Calculated properties

[rVV10] LaPt (Cmcm): energy of formation = -1.21 eV per atom [measured: formation enthalpy -199 kJ/mol (298 K, high temperature calorimetry)]
[PBE+D3] B1 LaSb: energy of formation = -1.26 eV per atom [measured: formation enthalpy -261.1 kJ/mol, or -1.353 eV/atom (300 K, direct-reaction isoperibol calorimetry)]
[HSE06] hexagonal ReB2 (P63/mmc): energy of formation = -0.50 eV per atom
[PBE] cubic Laves phase LuFe₂: energy of formation = -0.16 eV per atom